DFT results

## PtCu2Al3 (Fmm2), at 1.5 GPa
EAM (force field) results
average volume per atom: 14.5 Å³ per atom

## gray antimony (Sb)
DFT-PBEsol results
average volume per atom: 29.9 Å³ per atom
measured: volume = 29.99 Å³/atom (78 K, diffraction)

## HgCdSSe (#156)
MACE-MPA-0 (machine-learned potential) results
average volume per atom: 28.6 Å³ per atom

## HfSi₂ (hafnium disilicide) (#191)
MACE-MPA-0 (machine-learned potential) results
average volume per atom: 16.9 Å³ per atom
measured: HfSi2 (Cmcm): volume = 16.23 Å³/atom (diffraction)

## Cu₂CoMo (#38), +3% uniaxial strain along [100]
SevenNet-0 (machine-learned potential) results
average volume per atom: 12.8 Å³ per atom

## SnPb₂SeTe₂ (#44), -1.6% biaxial strain in the (010) plane
DFT-r2SCAN results
average volume per atom: 31.5 Å³ per atom

## Hf2Ge2PI (P4mm)
DFT-r2SCAN results
average volume per atom: 20.7 Å³ per atom

## bcc cobalt metal
DFT-r2SCAN results
average volume per atom: 11.0 Å³ per atom
measured: Co (Fm-3m): volume = 11.13 Å³/atom (diffraction)

## MgZnTe2 (P-4m2), +0.8% biaxial strain in the (110) plane
DFT-PBE results
average volume per atom: 32.2 Å³ per atom

## ZnCuO₂ (#156)
DFT-PBEsol results
average volume per atom: 11.5 Å³ per atom

## RbPbI₃ (rubidium triiodoplumbate) (#221), at 2 GPa
DFT (LDA) results
average volume per atom: 42.3 Å³ per atom

## HfPtNi2Si4 (Pm)
DFT-PBEsol results
average volume per atom: 14.3 Å³ per atom